Formula, Space group, System, Method, Remark, Result, measured
Ge₂MnSe₄, "R-3m, #166", at a pressure of 3 GPa, DFT (LDA), -, density of electronic states g(E) within roughly 0.2 eV on either side of the Fermi level 0.487 states/eV per atom; degree of spin polarisation around EF -17.12 %; maximum site-projected spin moment 2.808 μ_B, -
KSiO₂H, "Cmcm, #63", in the unit cell of KCO₂H, G0W0+BSE, -, binding energy of the first direct exciton 1.008 eV; photon energy of the first optically allowed exciton resonance 3.241 eV; refractive index at 589 nm including excitonic effects 1.742, -
GeAsSe, "Pnna, #52", -1.5% biaxial strain parallel to (001), r²SCAN+D3(BJ), -, a-axis lattice constant 5.005 Å; cell parameter along the b axis 10.03 Å; lattice parameter c 12.07 Å; density 4.966 g/cc; mean nearest-neighbor separation 2.379 Å; smallest first-neighbour distance of selenium 2.346 Å, "GeAsSe (Pnna): a = 5.062, b = 10.117, c = 11.687 Å (diffraction, on the paper's own axes); unstrained GeAsSe (Pnna): density 5.03 g/cm³ (X-ray density, X-ray diffraction)"
SnHgS₂, "P-3m1, #164", -, DFT-PBEsol, -, lowest ω_opt(Γ) (< 0 if imaginary) 13.92 cm⁻¹, -
MgZn₅S₄Se₂, "P3m1, #156", +2% biaxial strain parallel to (0001), DFT-r2SCAN, -, strain energy per atom 7.096 meV/atom; ⟨σ∥⟩ (tension positive) 2.615 GPa, -
Au₂In₂BiSb, "R3m, #160", -, DFT-r2SCAN, without LO-TO splitting, maximum zone-center phonon frequency (no LO-TO splitting) 125 cm⁻¹, -
InAl₃P₂Sb₂, "Cm, #8", +2% biaxial strain parallel to (001), GW (G₀W₀@r²SCAN), -, calculated band gap 1.7 eV, -
BaSe₃, "Aea2, #41", -, DFT-r2SCAN, doubtful, mean high-frequency relative permittivity 5.785; orientationally averaged refractive index in the long-wavelength limit 2.405, -
CaAg₂GeS₄, "I222, #23", -, DFT (LDA), -, compression modulus 59 GPa, -
YLu₃Co₄C₄, "I-42m, #121", -, DFT-HSE06, doubtful, alloy formation enthalpy from the P42/mmc parent compounds YCoC and LuCoC 1.241 meV/atom, -
Ac₂O₃, "P-3m1, #164", at a pressure of 12 GPa, DFT-PBEsol, without LO-TO splitting, maximum zone-center phonon frequency (no LO-TO splitting) 443 cm⁻¹, -
BaSr₂SnC, "P4/mmm, #123", -, r²SCAN-L, -, enthalpy of formation -0.1 eV atom⁻¹, -
CsMgBiBr₆, "P312, #149", -, SOGGA, doubtful, orientationally averaged effective hole mass (harmonic average) 5.998 mₑ, -
B₅P₂AsBiSb, "P1, #1", -, DD-RSH-CAM+SOC, -, calculated band gap 1.5 eV, -
CsK₂AsO₄, "I-42m, #121", -, MACE-MPA-0 (machine-learned potential), -, Hill-averaged shear modulus GH 9.75 GPa; Hill Young's modulus EH 26.49 GPa; elastic modulus C11 60.41 GPa; elastic modulus C12 16.49 GPa; elastic modulus C13 26.92 GPa; elastic modulus C33 30.70 GPa, -
In₄P₂AsSb, "P-4m2, #115", -, DFT-r2SCAN, -, elastic-constant Debye temperature TD 256.5 K, -
N2SeS2O2, C2/c, at 1.5 GPa, PET-OMat-S+D3(BJ) (machine-learned potential), -, volume 15 Å^3/atom, -
Ge₇Si₃, "Imm2, #44", -, DFT (LDA), -, volume 21 Å^3/atom, -
Hf₃MoCN₃, "Amm2, #38", -, DFT-r2SCAN, -, density of electronic states g(E) within roughly 0.2 eV on either side of the Fermi level 0.300 states/eV per atom, -
In₄As₃Sb, "R3m, #160", -0.5% biaxial strain parallel to (0001), N12, -, lowest ω_opt(Γ) (< 0 if imaginary) 31.96 cm⁻¹, -
Ta₅Ru, "C2/m, #12", "ε_[010] = -1.5%, uniaxial", PET-OMat-S (machine-learned potential), -, strain energy per atom 2.168 meV/atom; stress along the uniaxial loading direction (positive for tension) -2.677 GPa, -
In₂GaAlP₄, "Cm, #8", -, r²SCAN+D4, -, static dielectric constant ε0 11, -
CdPb₃Sn₂S₆, "Pm, #6", at a pressure of 6 GPa, DFT-PBEsol, -, a-axis lattice constant 5.654 Å; cell parameter along the b axis 3.943 Å; lattice parameter c 11.93 Å; density 7.266 g/cc; mean nearest-neighbor separation 2.751 Å; smallest first-neighbour distance of tin 2.707 Å, -
HfNi2Si2, I4/mmm, at 10 GPa, SevenNet-0 (machine-learned potential), -, lowest ω_opt(Γ) (< 0 if imaginary) 110.0 cm⁻¹, -